Computed values

Q: What does PET-OMAD-S (machine-learned potential) give for GaAlSb2 (No. 115) (remark: without LO-TO splitting)?
A: The ω_max(Γ) is 322 cm⁻¹.

Q: What does PET-MAD-S 1.6 (machine-learned potential) give for SnSi4C5 (No. 156) (remark: without LO-TO splitting)?
A: The ω_max(Γ) is 935 cm⁻¹.

Q: What does PET-OMat-S (machine-learned potential) give for PbZnS2 (No. 156) (remark: without LO-TO splitting)?
A: The ω_max(Γ) is 293 cm⁻¹.

Q: What does PET-OMat-S (machine-learned potential) give for Sc3InN4 (No. 123) (remark: without LO-TO splitting)?
A: The ω_max(Γ) is 596 cm⁻¹.

Q: What does DFT-PBEsol give for CsCr2P2 (I4/mmm) (remark: without LO-TO splitting)?
A: The ω_max(Γ) is 404 cm⁻¹.

Task: estimate the DFT-PBE result for CuO (No. 131) (-1% uniaxial strain parallel to [110]) (remark: without LO-TO splitting).
Answer: ω_max(Γ) 516 cm⁻¹
In the lab, unstrained CuO (monoclinic (tenorite), C2/c) shows a highest zone-centre phonon of 625 cm⁻¹ (powder, 300 K, Raman spectroscopy).

Q: What does DFT-PBEsol give for HgAu2N (No. 123) (remark: without LO-TO splitting)?
A: The ω_max(Γ) is 497 cm⁻¹.

Q: What does DFT-PBEsol give for In2Al3P4As (R3m) (on the lattice of Ga2Al3P4As) (remark: without LO-TO splitting)?
A: The ω_max(Γ) is 501 cm⁻¹.

Task: estimate the PET-OMat-S (machine-learned potential) result for CuGeSTe (No. 160) (remark: without LO-TO splitting).
Answer: ω_max(Γ) 220 cm⁻¹

Task: estimate the PET-OMat-S (machine-learned potential) result for Pb3S2Se (No. 139) ((001) plane strained biaxially by +1%) (remark: without LO-TO splitting).
Answer: ω_max(Γ) 180 cm⁻¹

Q: What does DFT-PBE give for zinc-blende GaSb (F-43m) (+1.5% biaxial strain in the (110) plane) (remark: without LO-TO splitting)?
A: The ω_max(Γ) is 207 cm⁻¹.
Experimentally, unstrained GaSb (zinc blende, F-43m) has a highest zone-centre phonon of 225.6 cm⁻¹ (Raman scattering).

Q: What does PBE+D3(BJ) give for CdZnO2 (No. 26) ((010) plane strained biaxially by +0.75%) (remark: without LO-TO splitting)?
A: The ω_max(Γ) is 540 cm⁻¹.